First-principles data

Sn2CaSrO6 (Imm2, No. 44), in the unit cell of SrPbSn2O6 by HSE06 -> calculated energy band gap 3.34 eV
ordered Mg0.5Zn0.5O (Cmmm, No. 65) by HSE06 -> calculated energy band gap 3.77 eV; vs experiment: Mg0.5Zn0.5O (alloy, P63mc): band gap = 4.5 eV (film)
SbInF6 (R-3, No. 148) by SCAN+rVV10 -> average electron effective mass 0.60 m_0
OsBa2O6 (P-3m1, No. 164) by HSE06 -> calculated energy band gap 2.29 eV
RhIrLa (Imma, No. 74) by PBEsol -> resistivity ρ at 300 K 39.7 uOhm cm
CaTaO3 (Imma) by LDA -> calculated energy band gap 0.00 eV
Sn2MgAs2 (Cmc2_1, No. 36) by MACE-MPA-0 (machine-learned potential) -> compression modulus 35 GPa
WSnSe2Te2 (P3m1, No. 156) by r²SCAN+rVV10 -> formation energy from the elements -0.12 eV atom⁻¹
scandium polonide (P6_3/mmc, No. 194) by WC -> calculated energy band gap 0.00 eV
Ti6PtAg (Pm-3) by r2SCAN -> density 7.533 g/cc, average distance from each atom to its closest neighbor 2.566 Å, a-axis length 5.067 Å, mean distance between the titanium site and the 14 closest atoms 2.944 Å
NiWO4 (P2/c) by HSE06 (remark: not the ground state) -> magnetic moment per atom 0.33 μB per atom
ordered Na0.5Li0.5O (P6_3/mmc, No. 194) by LDA -> atomic volume 9.6 A^3/atom
InRh3Mg2 (Cmmm, No. 65) by LDA -> wavenumber of the lowest-lying optical phonon at the Brillouin zone centre (negative if imaginary) 78.17 cm^-1
SrMgSn2Al (I-4m2) by r2SCAN -> product of resistivity and electron mean free path along the c direction 13.35 10⁻¹⁶ Ω m²
CsRb2MnO4 (I-4) by r2SCAN -> wavenumber of the lowest-lying optical phonon at the Brillouin zone centre (negative if imaginary) -35.74 cm^-1
BiRb4AsSb4 (Fmm2, No. 42) by r2SCAN (remark: without LO-TO splitting) -> highest phonon wavenumber at q = 0 (without LO–TO splitting) 229 cm^-1